Calculated properties

Q: What does DFT-PBEsol give for zirconium titanate (ZrTiO4) in No. 88?
A: The lowest optical phonon at the zone centre (negative if imaginary) is 123.9 cm⁻¹, the mean electronic relative permittivity is 6.093, the long-wavelength refractive index (mean over directions) is 2.468 and the birefringence (extraordinary less ordinary index) is -0.197.
As measured, ZrTiO4 (Pbcn) has a refractive index of 2.2 (film, at 500 nm).

Q: What does DFT-PBE give for Hf3N5TiZr in No. 44 (-1.5% equibiaxial strain in (001))?
A: The density of states within about 0.2 eV of the Fermi level is 0.330 states/eV per atom, the energy relative to the unstrained cell is 8.656 meV/atom and the mean in-plane stress, positive in tension is -8.272 GPa.

Q: What does DFT-PBEsol give for NiAs-type chromium antimonide (NM calculation)?
A: The density of states within about 0.2 eV of the Fermi level is 1.079 states/eV per atom, the Drude plasma energy (mean over directions) is 3.187 eV, the Drude plasma energy (in the basal plane) is 2.318 eV, the Drude plasma energy (along c) is 4.440 eV, the resistivity times mean free path, ρλ (mean over directions) is 14.59 10⁻¹⁶ Ω m² and the resistivity times mean free path, ρλ (in the basal plane) is 30.34 10⁻¹⁶ Ω m².

Task: estimate the SevenNet-0+D3(BJ) (machine-learned potential) result for Al2As2GaP in No. 8 ((001) in-plane biaxial strain of -2.25%, no out-of-plane cell relaxation).
Answer: energy relative to the unstrained cell 12.70 meV/atom and mean in-plane stress, positive in tension -4.278 GPa

Q: What does EAM (force field) give for AgAlCu3 in No. 160?
A: The elastic constant C44 is 25.80 GPa, the Poisson's ratio (Hill average) is 0.383, the longitudinal speed of sound in a polycrystal is 4.336 km/s, the transverse speed of sound in a polycrystal is 1.891 km/s and the elastic Debye temperature is 262.6 K.

Q: What does MACE-MPA-0 (machine-learned potential) give for silver selenide (Ag2Se) in No. 64?
A: The volume is 21.4 Å³/atom.
Experimentally, Ag2Se (P212121) has a volume of 19.86 Å³/atom (290 K, diffraction).

Task: estimate the DFT-PBE result for bcc iron.
Answer: elastic constant C12 143.9 GPa, elastic constant C44 97.10 GPa, largest spin moment on one atom 2.188 μB, Poisson's ratio (Hill average) 0.309, longitudinal speed of sound in a polycrystal 5.994 km/s and transverse speed of sound in a polycrystal 3.153 km/s
As measured, it has a C12 of 138.1 GPa (extrapolated to 0 K, ultrasonic), a C44 of 116.5 GPa (single crystal, 298 K, adiabatic), an ordered moment of 2.175 μB (α, for Fe, 300 K, spin moment), a Poisson's ratio of 0.29 (Armco iron), a longitudinal speed of sound of 5960 m/s and a transverse speed of sound of 3.24 km/s (α, 298 K).

Task: estimate the DFT-PBE result for hcp ruthenium in No. 194.
Answer: volume 13.7 Å³/atom
Experimentally, Ru (P63/mmc) has a volume of 13.57 Å³/atom (diffraction).

Task: estimate the DFT-PBEsol result for AlBN2 in No. 156 (-0.8% equibiaxial strain in (0001)).
Answer: static permittivity 10.1

Q: What does LDA+SOC give for AgAl in P-6m2 (+0.8% biaxial strain in the (0001) plane)?
A: The density of states within about 0.2 eV of the Fermi level is 0.254 states/eV per atom and the mean Fermi velocity is 9.600 10⁵ m/s.

Task: estimate the PBE+D3(BJ) result for AlAs4In3 in No. 8.
Answer: calculated band gap 0.21 eV

Task: estimate the DFT-PBEsol result for Pd2Co3 in R-3m.
Answer: density of states within about 0.2 eV of the Fermi level 1.032 states/eV per atom, spin polarisation near the Fermi level -69.48 % and largest spin moment on one atom 1.976 μB

Task: estimate the DFT-r2SCAN result for V3Sb7 in Im-3m.
Answer: density 7.662 g/cm³, mean distance to the nearest neighbour 2.784 Å, lattice constant a 9.551 Å and mean distance from the V site to its 9 nearest neighbours 2.801 Å

Q: What does DFT (LDA) give for AlKO6Ru2 in No. 44 (remark: doubtful: the average over energy may be far from the value at the Fermi level itself, and can even change the other way)?
A: The density of states within about 0.2 eV of the Fermi level is 0.655 states/eV per atom.

Q: What does DFT-r2SCAN give for Ni4CrGeO8 in F-43m?
A: The net moment is 0.43 μB/atom.

Task: estimate the PW91 result for Ba2NF in P-3m1 (+4.5% biaxial strain in the (0001) plane).
Answer: hole mass (harmonic mean over directions) 3.023 m_e

Q: What does DFT-PBE give for brookite TiO2 in Pbca (-1.5% biaxial strain in the (001) plane)?
A: The longest distance from Ti to its first shell of neighbours is 2.094 Å and the strain normal to the (001) plane is 1.516 %.

Task: estimate the DFT-PBE result for GeS4Sb2 in No. 119 (keeping the GeSb2Se4 lattice).
Answer: mean distance to the nearest neighbour 2.783 Å and mean distance from the S site to its first shell of neighbours 2.847 Å

Q: What does HSE06@PBE give for CsInTe3 in No. 14?
A: The calculated band gap is 1.80 eV.

Q: What does GFN1-xTB (tight binding) give for AsIn4P2Sb in No. 160 (+1.6% equibiaxial strain in (0001))?
A: The energy relative to the unstrained cell is 4.081 meV/atom and the mean in-plane stress, positive in tension is 1.407 GPa.

Task: estimate the DFT (LDA) result for Ge2O6Zr in No. 21 (remark: doubtful).
Answer: hole mass (harmonic mean over directions) 3.211 m_e

Task: estimate the DFT-PBEsol result for Ge2O6SnZr in No. 160 (P = 9 GPa).
Answer: change in volume -7.176 %

Q: What does PET-OMAD-S (machine-learned potential) give for Ag2CuSn in No. 25?
A: The energy of formation is 0.01 eV/atom.

Q: What does TPSS give for Pb2SeTe in No. 123 (remark: doubtful: it includes the strain energy of another functional's geometry)?
A: The energy of formation is -0.46 eV/atom.

Task: estimate the DFT-PBEsol result for AlInN3Sc in No. 15 (ordered C2 structure with 71% unlike-atom pairs) (remark: doubtful).
Answer: hole mass (harmonic mean over directions) 0.591 m_e

Task: estimate the PET-OMat-S (machine-learned potential) result for CoFe5Ni4 in No. 12 (under +2.25% shear between [010] and [001]).
Answer: energy relative to the unstrained cell 2.070 meV/atom and shear stress 2.636 GPa

Q: What does DFT-r2SCAN give for Sc3InAl2N6 in C2 (-3% uniaxial strain along [001])?
A: The volume is 10.4 Å³/atom.

Q: What does vdW-DF-cx give for tetragonal BTO (under uniaxial strain of +0.5% in the [001] direction)?
A: The energy relative to the unstrained cell is 0.115 meV/atom and the uniaxial stress, positive in tension is 0.547 GPa.

Q: What does HSE06@PBE give for AgBr6K2Y in No. 225?
A: The calculated band gap is 4.44 eV.

Task: estimate the DFT-PBE result for LaRu3Si2 in P6/mmm (-3% uniaxial strain along [0001]).
Answer: lattice constant a 5.777 Å, lattice constant c 3.501 Å, density 8.176 g/cm³, mean distance to the nearest neighbour 2.571 Å, shortest distance from Si to its first shell of neighbours 2.418 Å and longest distance from Si to its first shell of neighbours 2.418 Å
As measured, unstrained LaRu3Si2 (P6/mmm) has a = 5.676, c = 3.558 Å (powder XRD at room temperature).

Q: What does HSE06@PBE give for Al3Lu2O9Y in No. 65?
A: The calculated smallest direct gap is 5.403 eV.

Task: estimate the DFT (LDA) result for vanadium dioxide (VO2) in No. 225 (P = 6 GPa).
Answer: net moment 0.33 μB/atom